Calculated properties

We ran r2SCAN on AlNbO₆Pb₂ (space group Pmm2, No. 25) and found that its volume per atom is 12 Å^3/atom.
When AgORb (space group I4/mmm, No. 139) is calculated with PBE+D3(BJ), the computed lowest direct bandgap is 1.578 eV.
We ran PBEsol on Pb₅S₂Se₂Te (space group I4mm, No. 107) and found that its harmonic mean of the directional hole effective masses is 0.201 m_0.
When C₇GeSi₈ (space group Pm, No. 6) (+2.4% [001] uniaxial strain, lateral dimensions fixed) is calculated with r2SCAN, the mean nearest-neighbour distance is 1.926 angstrom, the minimum first-shell distance around Ge is 2.200 angstrom and the longest Ge bond length in the first coordination shell is 2.263 angstrom.
We ran PBE on an ultrathin sheet of MoReS₄ (biaxial strain ε∥ = +0.8%) and found that its mean nearest-neighbour distance is 2.397 angstrom, its out-of-plane distance between the outermost atoms is 3.226 angstrom, its minimum first-shell distance around Mo is 2.407 angstrom and its longest Mo bond length in the first coordination shell is 2.469 angstrom.
When Fe2Co3Cu3 (space group P-4m2) is calculated with EAM (force field), the volume per atom is 12 Å^3/atom.
We ran PBE+D3(BJ) on AuBr₆Cs₂In (space group P4/mmm, No. 123) (remark: doubtful: it includes the strain energy of another functional's geometry) and found that its formation energy is -1.3 eV atom⁻¹.
When Na2MnV3O8 (space group R3) is calculated with SevenNet-0 (machine-learned potential) (remark: not the ground state; without LO-TO splitting), the ω_max(Γ) is 647 cm^-1.
When Na2YBiSb (space group P4/nmm) is calculated with PBEsol, the D_calc is 5.408 g/cm3, the mean nearest-neighbour distance is 2.957 angstrom, the a is 4.776 angstrom, the unit cell dimension c is 12.54 angstrom and the average of the 12 shortest interatomic distances from the Y site is 3.576 angstrom.
When Li2TiWF12 (space group R-3m) (-1.5% biaxial strain in the (0001) plane) is calculated with PBE+D3(BJ) (remark: doubtful), the electron band mass is 7.00 m_0.
We ran PBEsol on CdPbTi₂ (space group Pmmm, No. 47) and found that its computed band gap Eg is 0.0 eV.
When CsLaAl2Ge2 (space group Pmm2) is calculated with PBE, the mean density of states in a window of roughly ±0.2 eV centred on EF is 0.608 states/eV per atom.
We ran PBE on Pb2SSe (space group Pmm2) and found that its electron band mass is 0.13 m_0.
When an ultrathin sheet of HfSe₂Te₂Ti (uniaxial ε = +0.5% along the shortest lattice translation) is calculated with PBE (remark: doubtful), the WF is 4.8 eV.
We ran GFN1-xTB (tight binding) on titanium(IV) oxide-II (space group Pbcn, No. 60) (+1.2% (010) biaxial strain) and found that its volume per atom is 9 Å^3/atom. Experiment gives unstrained TiO2 (P42/mnm) a volume of 10.39 Å³/atom (300 K, diffraction).
We ran PBE on Co₃FeMnNi₃ (space group P4̄m2, No. 115) (+2% (001) biaxial strain) and found that its magnetic moment per atom is 1.5 Bohr magnetons per atom.
When an ultrathin sheet of SeSnTe is calculated with r2SCAN, the formation energy is -0.2 eV atom⁻¹.
When BiO₃Pb (space group Pm3̄m, No. 221) is calculated with PBEsol, the ν (Hill average) is 0.328, the speed of sound (longitudinal, polycrystalline) is 4.452 km s⁻¹, the polycrystalline transverse sound velocity is 2.251 km s⁻¹ and the θD from elastic constants is 297.8 K.
When carbon dioxide (CO₂) (space group Fddd, No. 70) is calculated with PBEsol, the D_calc is 2.995 g/cm3, the mean nearest-neighbour distance is 1.373 angstrom, the a is 3.913 angstrom, the unit cell dimension b is 8.109 angstrom, the unit cell dimension c is 12.30 angstrom and the average of the 4 shortest interatomic distances from the C site is 1.381 angstrom. As measured, CO2 (cubic, Pa-3) has a density of 1.56 g/cm³ (194 K).
When MnCoAs4 (space group P2/m) is calculated with SevenNet-0 (machine-learned potential) (remark: without LO-TO splitting), the ω_max(Γ) is 273 cm^-1.
We ran LDA on As₄HfZr (space group Pmn2₁, No. 31) (+3% (100) biaxial strain) and found that its volume per atom is 19 Å^3/atom.
When HfPtSe₄ (space group P2/m, No. 10) (-0.8% (100) biaxial strain) is calculated with PBE+D3(BJ), the a is 5.923 angstrom, the unit cell dimension b is 3.713 angstrom, the unit cell dimension c is 6.061 angstrom, the D_calc is 8.596 g/cm3, the mean nearest-neighbour distance is 2.573 angstrom and the minimum first-shell distance around Pt is 2.542 angstrom.
When GeMoSi (space group Cmmm, No. 65) is calculated with PBE, the a is 4.640 angstrom, the unit cell dimension b is 8.075 angstrom, the unit cell dimension c is 4.636 angstrom, the D_calc is 7.520 g/cm3, the mean nearest-neighbour distance is 2.641 angstrom and the minimum first-shell distance around Si is 2.592 angstrom.
We ran PBEsol on Al3GaN4 (space group Pm-3m) and found that its lowest optical phonon frequency at Γ (imaginary shown as negative) is 224.6 cm^-1.